Calculated properties

Calculations on ordered Ga0.5Al0.5Sb0.5As0.5 in R3m with MACE-MPA-0 (machine-learned potential) yield an atomic volume of 26 Å³/atom.
With PBE0@PBE, we obtain for Au1 In1 O6 P2 in C2 a calculated band gap of 2.4 eV.
With DFT (PBEsol), we obtain for wurtzite CdS in P63mc (uniaxial [11-20] strain of +3%) an average lateral strain of -1.130 %.
With HSE06@PBE, we obtain for Cd2 Hg1 S3 in I-4m2 a calculated min. direct gap of 1.434 eV.
Calculations on Re1 S1 Se1 in P-6m2 with r2SCAN meta-GGA (remark: doubtful: it includes the strain energy of another functional's geometry) yield an E_f of -0.2 eV/atom.
With MACE-MPA-0 (machine-learned potential), we obtain for Ge1 In2 O7 Si1 in Cm (+1.5% (100) biaxial strain) (remark: without LO-TO splitting) an ω_max(Γ) of 1002 cm⁻¹.
Calculations on In in I41/amd with WC yield an average DOS within approximately ±0.2 eV of the Fermi level of 0.534 states/eV per atom and an average electron speed at the Fermi level of 13.07 10⁵ m/s.
With DFT (PBEsol), we obtain for cristobalite-type BAsO4 a bulk modulus B of 52 GPa. Measurements on BAsO4 (I-4) find a bulk modulus of 49 GPa (powder, high-pressure X-ray diffraction).
With DFT-LDA, we obtain for HfTi3Si4 in Pmmm (remark: doubtful: it includes the strain energy of another functional's geometry) an E_f of -0.6 eV/atom.
With MEAM (force field), we obtain for Fe1 Mn1 Ni2 in P4/mmm (-2% (001) biaxial strain) a total energy per atom referenced to zero strain of 6.527 meV per atom and an avg. in-plane stress (+ = tension) of -4.588 GPa.
With DFT (PBE), we obtain for ordered MgHf0.5Ti0.5O3 in Fm-3m (remark: doubtful) a reciprocal of the direction-averaged inverse hole effective mass of 1.547 m0.
With DFT (PBEsol), we obtain for CsCl-type ThBi a stiffness matrix element C44 of 36.65 GPa, a ν (Hill average) of 0.346, a longitudinal wave velocity of the polycrystalline aggregate of 3.102 km s⁻¹, a S-wave velocity of the polycrystalline material of 1.504 km s⁻¹ and a Debye temperature ΘD from the average sound velocity of 163.1 K.
With r2SCAN meta-GGA, we obtain for alpha-CsSnBr3 an electron effective mass of 0.13 m0.
With MACE-MPA-0 (machine-learned potential), we obtain for Cu2 Hf1 Sc1 in P4/mmm (uniaxial [100] strain of +0.5%) a minimum optical phonon frequency ω_min at the Γ point (imaginary modes negative) of 94.81 cm⁻¹.
With SCAN, we obtain for rock-salt NbC in Fm-3m an average DOS within approximately ±0.2 eV of the Fermi level of 0.350 states/eV per atom and an average electron speed at the Fermi level of 8.516 10⁵ m/s.
With DFT (PBE), we obtain for Hf1 La1 Na1 O6 Zr1 in F-43m an electron effective mass of 3.13 m0.
With DFT (PBE), we obtain for Hf1 Li2 O6 W1 in R3 ([0001], [1-100] shear strain component = +3%) (remark: doubtful) an electron effective mass of 1.19 m0.
Calculations on Mn1 O4 Ru1 in Pmmm (-2% (001) biaxial strain) with DFT (PBEsol) yield a cell length a of 2.915 Å, a unit cell dimension b of 6.137 Å, a c of 6.353 Å, a ρ of 6.428 g/cm^3, a mean nearest-neighbour (NN) spacing of 1.876 Å and a smallest first-neighbour distance of ruthenium of 1.896 Å.
Calculations on Ag2 Ba1 S2 in P-3m1 (+3% (10-10) biaxial strain) with MACE-MPA-0 (machine-learned potential) yield an atomic volume of 26 Å³/atom. When unstrained Ag2 Ba1 S2 (P-3m1) is measured, the volume is 23.97 Å³/atom (diffraction).
With DFT (PBEsol), we obtain for Ga5 In1 N6 in Cm (uniaxial [001] strain of +1%) a reciprocal of the direction-averaged inverse hole effective mass of 0.397 m0, a total energy per atom referenced to zero strain of 1.090 meV per atom and a longitudinal stress in uniaxial tension (+) or compression (−) of 3.057 GPa.
Calculations on Cs2 I6 Sn1 in Fm-3m with DFT (PBEsol) yield an E_f of -1.1 eV/atom.
Calculations on half-Heusler TiPtSn in F-43m (+3% biaxial strain in the (001) plane) with DFT (PBEsol) (remark: doubtful) yield a one-third of the trace of the high-frequency dielectric tensor of 20.96 and a direction-averaged n(0) of 4.578.
Calculations on Al2Cu in P-3m1 (+2% biaxial strain in the (0001) plane) with WC yield an average DOS within approximately ±0.2 eV of the Fermi level of 0.240 states/eV per atom and an avg. in-plane stress (+ = tension) of 3.240 GPa.
With DFT (PBE), we obtain for Co1 Ni3 Si4 in R3 (-1% (0001) biaxial strain) a calculated band gap of 0.0 eV.
Calculations on Se4 Sn1 W1 in P-6m2 with DFT-LDA yield a bulk modulus B of 49 GPa.
With DFT (PBEsol), we obtain for HfZr3O8 in Pmm2 (+2.4% biaxial strain in the (100) plane) an electron effective mass of 0.84 m0.
Calculations on Al2 Mo3 Nb3 in Pmm2 (uniaxial [100] strain of +1.6%) with revPBE yield a calculated band gap of 0.0 eV.
Calculations on ordered Sn0.5Ge0.5 in I-4m2 (under biaxial strain of +1% in the (110) plane, other dimensions fixed) with PET-OMAD-S (machine-learned potential) yield a total energy per atom referenced to zero strain of 1.964 meV per atom and an avg. in-plane stress (+ = tension) of 1.338 GPa.
With r2SCAN meta-GGA, we obtain for Al7 Pb1 in R-3m a total density of states (TDOS) at EF of 0.355 states/eV per atom.
With DFT (PBE), we obtain for Li2Ca2SbAs in Pmm2 an average DOS within approximately ±0.2 eV of the Fermi level of 0.192 states/eV per atom.
Calculations on Cs4Au6S5 in P31m (+1.5% biaxial strain in the (0001) plane) with DFT (PBEsol) yield an out-of-plane strain normal to (0001) of -2.075 %.
Calculations on ordered GaAs0.5Sb0.5 in R3m with DFT (PBEsol) yield a ρ of 5.442 g/cm^3, a mean nearest-neighbour (NN) spacing of 2.516 Å, a cell length a of 4.171 Å, a c of 40.85 Å and a ⟨d⟩ from the As site to its 4 NNs of 2.506 Å.